Simulation summary

brownmillerite Sr₂Fe₂O₅ [Ima2] by r2SCAN+rVV10 → calculated Eg^dir 1.38 eV; vs experiment: Sr2Fe2O5 (Ima2): band gap = 2.0 eV (film, optical transmission edge)
CaSc2ThO6 [P21/m] by DFT (r2SCAN) → magnetic moment per atom 0.00 μB per atom
Fe2OF4 [Amm2] by r2SCAN+U → heat of formation -2.35 eV per atom
AlOF [Cmcm] by HSE06+D3 → V/N 10.5 Å³/atom
Cu5Fe3Cr2S10 [P1] by DFT (r2SCAN) → crystal density 4.31 g/cm3, energy above the convex hull of competing phases 37 meV per atom, energy of cohesion 4.10 eV per atom
LiHf2AsS3 [P-1] by hybrid DFT (HSE06) → calculated VBM–CBM gap 1.11 eV
Tm₂MgO₄ [Fd-3m] by DFT (r2SCAN) → V/N 13.6 Å³/atom
ordered Ga₀.₅Al₀.₅N [P3m1] by r2SCAN+rVV10 → heat of formation -1.19 eV per atom